First-principles data

* PdK<sub>2</sub>F<sub>3</sub>Cl (Amm2): HSE06 computed direct band gap 3.397 eV
* PuIr3B2 (P6/mmm), +1.6% biaxial strain in the (0001) plane: r2SCAN (remark: doubtful) min. optical phonon freq. at Γ (imag. as negative) 77.51 cm⁻¹
* Mo<sub>3</sub>TaO<sub>8</sub> (R-3): PBEsol average DOS within approximately ±0.4 eV of the Fermi level 0.420 states/eV per atom, spin polarization P close to the Fermi level 38.92 %
* cubic perovskite strontium ferrate(IV) (Pm-3m), (001) biaxial strain, ε = +1%: PBEsol total magnetic moment per atom 0.69 μB per atom [experiment: unstrained SrFeO3 (Pm-3m): saturation moment per atom 0.7 μB (in a saturating field, 4 K, pulsed-field magnetization along [111])]
* Mo<sub>2</sub>Ta (Fd-3m): HLE17 computed band gap 0.00 eV
* Ti<sub>4</sub>O<sub>5</sub> (I4/m): GFN1-xTB (tight binding) mean atomic volume 9.9 Å³ per atom
* Ru<sub>4</sub>La<sub>2</sub>GeSb<sub>3</sub> (P-4m2): r2SCAN crystal density 8.873 g/cm^3, average nearest-neighbor distance ⟨d<sub>NN</sub>⟩ 2.746 angstrom, lattice parameter a 4.511 angstrom, lattice parameter c 10.30 angstrom, average distance from the Ru site to its first coordination shell 2.594 angstrom
* MoTi<sub>2</sub>Si<sub>2</sub> (P4/mbm): PET-OMat-S (machine-learned potential) mean atomic volume 14.9 Å³ per atom
* CoPt<sub>2</sub>PdGe<sub>2</sub> (P-6m2): PBEsol computed band gap 0.00 eV
* Ta3NbO6 (P-1), +2.4% uniaxial strain along [100]: r2SCAN lattice parameter a 6.876 angstrom, unit-cell edge length b 6.707 angstrom, lattice parameter c 6.720 angstrom, crystal density 8.768 g/cm^3, average nearest-neighbor distance ⟨d<sub>NN</sub>⟩ 2.025 angstrom, d<sub>min</sub>(Nb–first shell) 2.103 angstrom
* C<sub>6</sub>H<sub>4</sub>F<sub>4</sub>Cl<sub>2</sub>N<sub>2</sub> (P-1): DD-r2SCANH computed direct band gap 7.400 eV
* SrZn2Au2Al2 (R-3m): r2SCAN crystal density 7.680 g/cm^3, average nearest-neighbor distance ⟨d<sub>NN</sub>⟩ 2.667 angstrom, lattice parameter a 4.337 angstrom, lattice parameter c 26.54 angstrom, avg. NN distance at the Zn site (10 neighbors) 2.833 angstrom
* LiBaCoH6 (F-43m): MACE-MPA-0 (machine-learned potential) mean atomic volume 11.7 Å³ per atom
* Fe3InSn2 (P6/mmm), at 16 GPa: mTASK computed band gap 0.00 eV
* Ni<sub>3</sub>Pt<sub>2</sub>Co (Pmmm), at 4 gigapascals: MS2 total magnetic moment per atom 0.83 μB per atom
* Ni<sub>2</sub>TaCd (P4/mmm): PBEsol mean atomic volume 14.6 Å³ per atom